## rock-salt SrTe (space group Fm-3m)
HSE06 hybrid DFT results
calculated energy band gap: 2.49 eV
expt.: smallest direct gap = 3.6 eV (optical spectroscopy)

## cadmium germanium nitride (space group Pna2₁, orthorhombic)
an optimally tuned hybrid with spin-orbit coupling results
calculated energy band gap: 2.38 eV

## WI₂Cl₄ (space group P-1, triclinic)
HSEsol results
calculated energy band gap: 0.72 eV

## chalcopyrite cadmium silicon diarsenide
r2SCAN meta-GGA results
calculated energy band gap: 1.09 eV
expt.: band gap = 1.6 eV (chalcopyrite, 298 K)

## UFe4P12 (space group Im-3)
HSE06 hybrid DFT results
calculated energy band gap: 1.08 eV
expt.: band gap = 0.05 eV (filled skutterudite, single crystal, transport gap from exp(Eg/2kT) fit, resistivity vs temperature)

## thallium(I) orthovanadate (space group I-42m, tetragonal)
HSE06 hybrid DFT results
calculated energy band gap: 1.02 eV

## Li₃Al₂P₃O₁₂ (space group C2, monoclinic)
an optimally tuned hybrid results
calculated energy band gap: 9.24 eV

## lithium phosphorodifluoridate (space group Cc, monoclinic)
PBE0 results
calculated energy band gap: 8.74 eV